Computed values

At the DD-r²SCANH level, orthorhombic Sc2AsSbO8 [Cmmm, No. 65] shows a theoretical direct gap Eg,dir of 3.779 eV.
According to HSE06+D3, rhombohedral ZrTiSnS6 [R3, No. 146] (biaxial ε∥ = +2%, (0001) plane) has a theoretical Eg of 1.1 eV.
At the r²SCAN+D3(BJ) level, α-tetrathiafulvalene (C6H4S4) [P21/c] (at 2 GPa) shows an a of 7.073 Å, a b lattice parameter of 3.703 Å, a length of lattice vector c of 13.23 Å, a density ρ of 1.994 g/cm³, a mean NN distance of 1.304 Å and a distance from carbon to the closest atom in its first coordination shell of 1.078 Å. In experiments on C6H4S4 (P21/c), a = 7.364, b = 4.023, c = 13.922 Å (295 K, X-ray diffraction, on the paper's own axes).
According to r2SCAN meta-GGA, Ni3In [Pm-3m] (+1.5% shear strain between [001] and [110]) has a mean NN distance of 2.602 Å, a distance from nickel to the closest atom in its first coordination shell of 2.602 Å and a maximum distance from Ni to its first-shell neighbors of 2.629 Å.
At the DFT-LDA level, C4H12Br2CuN20 [P4nc] (on the lattice of C4H12Cl2CuN20) shows a net magnetization of 0.0 μB per atom.
According to r²SCAN+D3(BJ), rhombohedral AuGaSeTe [R3m, No. 160] (fixed TlGaSeTe cell) has a theoretical Eg of 0.0 eV.
According to PBEsol+DMFT, cubic TaW2Ru [Fm-3m, No. 225] has a largest lasting magnetic moment of any d shell in the paramagnetic regime of 0.140 Bohr magnetons, a largest instantaneous d-shell moment m_inst of 1.572 Bohr magnetons and a quasiparticle mass enhancement factor m*/mb of 1.063.
At the r²SCAN+rVV10 level, orthorhombic CdPbMg2O4 [Pmm2, No. 25] shows a V/N of 16 Å³ per atom.